Computed values

NiAs-type SnCu, +2% (0001) biaxial strain / PBEsol (remark: without LO-TO splitting) / highest Γ-point phonon frequency 244 cm-1
ordered Sn$_{0.4}$Si$_{0.2}$Ge$_{0.4}$ (R3m), P = 2 GPa / PET-OMat-S (machine-learned potential) (remark: without LO-TO splitting) / highest Γ-point phonon frequency 366 cm-1
Cs$_2$LiAuF$_6$ (I4/mmm) / PBEsol (remark: without LO-TO splitting) / highest Γ-point phonon frequency 583 cm-1
GaPbO$_3$ (P$\bar{3}$1m) / MACE-MPA-0 (machine-learned potential) (remark: without LO-TO splitting) / highest Γ-point phonon frequency 523 cm-1
ZrTiSi (I4/mmm), +2.4% (001) biaxial strain / PBEsol (remark: without LO-TO splitting) / highest Γ-point phonon frequency 340 cm-1
MgAg2SiTe4 (I-42m) / HSE06 (remark: without LO-TO splitting) / highest Γ-point phonon frequency 363 cm-1
V$_4$AgAlC$_2$ (P$\bar{6}$m2) / PET-OMat-S (machine-learned potential) (remark: without LO-TO splitting) / highest Γ-point phonon frequency 686 cm-1
ordered Ge$_{0.5}$Si$_{0.5}$S$_2$ (I$\bar{4}$) / PBEsol (remark: without LO-TO splitting) / highest Γ-point phonon frequency 523 cm-1
Cu$_2$Hg$_2$Ga$_2$TeS$_5$ (P1), in the unit cell of Cu$_2$Hg$_2$In$_2$TeS$_5$ / r2SCAN (remark: without LO-TO splitting) / highest Γ-point phonon frequency 308 cm-1
MgCd$_4$S$_2$Se$_3$ (R3m) / PET-OMAD-S+D3(BJ) (machine-learned potential) (remark: without LO-TO splitting) / highest Γ-point phonon frequency 323 cm-1
TiMoGeC$_3$ (P3m1), +1.6% (0001) biaxial strain / PBEsol (remark: without LO-TO splitting) / highest Γ-point phonon frequency 743 cm-1
HfSnGe2O8 (Cmm2) / PET-MAD-S 1.6 (machine-learned potential) (remark: without LO-TO splitting) / highest Γ-point phonon frequency 827 cm-1
MgHfF6 (C2/m) / r2SCAN (remark: without LO-TO splitting) / highest Γ-point phonon frequency 668 cm-1
Ge$_2$BiSbSe$_5$ (Cm), uniaxial strain ∥ [100]: +1% / SevenNet-0 (machine-learned potential) (remark: without LO-TO splitting) / highest Γ-point phonon frequency 177 cm-1
RuSi (P4/nmm) / r2SCAN (remark: without LO-TO splitting) / highest Γ-point phonon frequency 421 cm-1
MgTaCo$_2$ (P4/mmm) / r2SCAN (remark: without LO-TO splitting) / highest Γ-point phonon frequency 299 cm-1
Ta$_2$W$_3$Mo$_2$ (R$\bar{3}$m) / EAM (force field) (remark: without LO-TO splitting) / highest Γ-point phonon frequency 231 cm-1
Y$_2$CuZnAs$_2$O$_2$ (P$\bar{4}$m2), +2.4% (110) biaxial strain / r2SCAN (remark: without LO-TO splitting) / highest Γ-point phonon frequency 547 cm-1
Ni$_2$Bi (Fd$\bar{3}$m) / r2SCAN (remark: without LO-TO splitting) / highest Γ-point phonon frequency 252 cm-1
CdHg$_2$ZnTe$_4$ (P$\bar{4}$m2), +1% (110) biaxial strain / Stillinger-Weber (force field) (remark: without LO-TO splitting) / highest Γ-point phonon frequency 254 cm-1
Ti$_4$Co$_3$Cu (Pmmm), strained +4.5% in shear between [100] and [010] / r2SCAN (remark: doubtful; without LO-TO splitting) / highest Γ-point phonon frequency 299 cm-1
Cu5Ge (R32), +2.4% biaxial strain in the (0001) plane, other dimensions held / HSE06 (remark: without LO-TO splitting) / highest Γ-point phonon frequency 211 cm-1
PtAl$_7$ (P2/m) / MACE-MPA-0 (machine-learned potential) (remark: without LO-TO splitting) / highest Γ-point phonon frequency 297 cm-1
Cu2ZnGeTe3S (Cm) / r2SCAN (remark: without LO-TO splitting) / highest Γ-point phonon frequency 301 cm-1
SnGe12Si3 (P3m1) / r2SCAN (remark: without LO-TO splitting) / highest Γ-point phonon frequency 398 cm-1
Nb (Fddd), (010) in-plane biaxial strain of +1.5%, no out-of-plane cell relaxation / r2SCAN (remark: without LO-TO splitting) / highest Γ-point phonon frequency 210 cm-1
AuAgBr$_6$ (P312) / LDA (remark: without LO-TO splitting) / highest Γ-point phonon frequency 184 cm-1
AlN (P42/mnm) / PBEsol (remark: without LO-TO splitting) / highest Γ-point phonon frequency 806 cm-1 [experimental value: AlN (F-43m): highest zone-centre phonon 646 cm⁻¹ (film, infrared spectroscopic ellipsometry)]
ordered PbS$_{0.8}$Te$_{0.2}$ (I$\bar{4}$m2) / SevenNet-0 (machine-learned potential) (remark: without LO-TO splitting) / highest Γ-point phonon frequency 182 cm-1
Nb$_2$VRh (P4/mmm) / r2SCAN (remark: without LO-TO splitting) / highest Γ-point phonon frequency 275 cm-1
ZrRuIrSi2 (I-4m2) / PBEsol (remark: without LO-TO splitting) / highest Γ-point phonon frequency 536 cm-1
ordered In$_{0.75}$Ga$_{0.25}$ (Pm$\bar{3}$m) / PET-OMAD-S (machine-learned potential) (remark: without LO-TO splitting) / highest Γ-point phonon frequency 116 cm-1